Computed values

LaNbO4 in I41/a was studied in GW (G₀W₀@PBEsol), where its theoretical lowest direct bandgap equals 6.085 eV. Measurements on LaNbO4 (C2/c) find an optical gap of 4.35 eV (from a fit that allows for excitons, at an unstated temperature, by diffuse reflectance, on a powder).

AgAlCoNi in Pmm2 was studied in EAM (force field), where its cell volume per atom equals 14.1 A^3/atom.

BC2Zr6 in P-31m was studied in r²SCAN, where its cell volume per atom equals 17.9 A^3/atom.

GeSnV2Zr2 in Imma was studied in HSE, where its density of states N(E) averaged over approximately EF ± 0.4 eV equals 0.343 states/eV per atom, its G_VRH equals 58.49 GPa, its E_VRH equals 154.8 GPa, its largest normal-mode wavenumber at the simulation cell's Brillouin-zone center equals 303.3 cm-1, its ZrVSn–ZrVGe mixing energy (P4/nmm endmembers as reference) equals 25.23 meV per atom and its isotropic Poisson ratio (VRH) equals 0.323.

BIn2LaPt2 in P4/mmm was studied in GGA-PBEsol, where its minimum optical phonon frequency ω_min at the Γ point (imaginary modes negative) equals -78.77 cm-1.

Al4P3As in Amm2 was studied in LDA (remark: doubtful: it includes the strain energy of another functional's geometry), where its formation energy from the elements equals -0.57 eV per atom.

Within HSE, Cs2F6RbRh in R-3 (remark: doubtful: it includes the strain energy of another functional's geometry) is found to have a formation energy from the elements of -2.56 eV per atom.

Within GGA-PBEsol, galena (PbS) in Fm-3m is found to have an a-axis lattice constant of 5.903 Å, a D_calc of 7.727 g/cc, an average nearest-neighbor distance ⟨dNN⟩ of 2.951 Å, a minimum first-shell distance around S of 2.951 Å and a longest S–X distance (X = first-shell neighbor) of 2.951 Å. When it is measured, a = 5.936 Å (galena) and the density is 7.58 g/cm³ (galena, 298 K, approximate).

Au6ScZr in P4/mmm was studied in vdW-DF3-opt1, where its density of states N(E) averaged over approximately EF ± 0.2 eV equals 0.891 states/eV per atom.

AsCa2Cu2Sb in Imma was studied in GGA-PBEsol, where its formation energy from the elements equals -0.70 eV per atom.

Within HSE, Cd2OS in Pnma is found to have a cell volume per atom of 19.2 A^3/atom.

Within rVV10, MoTe4V in P-6m2 (-4.5% uniaxial strain along [1-100], other dimensions held) (remark: without LO-TO splitting) is found to have an ω_max(Γ) of 289 cm-1.

Pb2SiGe2C in P3m1 was studied in PET-MAD-S 1.6 (machine-learned potential), where its bulk modulus B equals 64 GPa.

Within GGA-PBEsol, layered perovskite Nb2O7Sr2 in Cmc2_1 is found to have a minimum optical phonon frequency ω_min at the Γ point (imaginary modes negative) of 51.30 cm-1, a ⟨ε∞⟩ of 4.828 and an isotropically averaged refractive index n(λ → ∞) of 2.197. When it is measured, the refractive index is 2.06 (at 589 nm, least principal value).

BaPbF6 in R-3 was studied in HSE, where its theoretical lowest direct bandgap equals 5.494 eV.

Within optPBE-vdW, Se3Te5Y4 in Fmm2 is found to have a density of states N(E) averaged over approximately EF ± 0.4 eV of 0.185 states/eV per atom.